DFT results

[rev-vdW-DF2] FeTe in Cmme, orthorhombic, indium atom occupying an iron lattice site (InFe), -2.4% biaxial strain in the (001) plane, 1/16 doping: substitution energy = 1.51 eV
[DFT-PBEsol] ZrTi2N2O in I4mm, tetragonal: density of states within about 0.2 eV of the Fermi level = 0.517 states/eV per atom
[DFT-PBEsol] CeCo2Si2 in I4/mmm, (100) surface, 5.8 Å film: work function = 4.02 eV
[DFT-PBEsol] HfTi3N4 in Pmmm, neutral Hf vacancy, 32-atom cell: mean outward shift of the defect site's first shell of neighbours = 0.017 Å, largest shift of a host atom = 0.096 Å
[PET-OMat-S (machine-learned potential)] ordered PbSe0.75Te0.25 in C2/m, monoclinic, (100) slab, film thickness 14.3 Å (remark: doubtful: the cells may differ in a second way, such as a distortion that only some of them made, so their differences needn't come from the stated change): surface energy = 0.36 J/m²
[DFT-PBEsol] In5Ga2Sb7 in R3m, rhombohedral: energy of formation = -0.07 eV per atom
[DFT-PBE] CaMg2Bi2 in P-3m1, trigonal, (11-20) slab, film thickness 9.6 Å: surface energy = 0.51 J/m²
[vdW-DF] GaAlO3 in R3c, rhombohedral, (11-20) slab, film thickness 4.9 Å: calculated smallest direct gap = 2.074 eV [measured: GaAlO3 (alloy, R-3c): band gap 6.45 eV (film, XPS energy-loss onset)]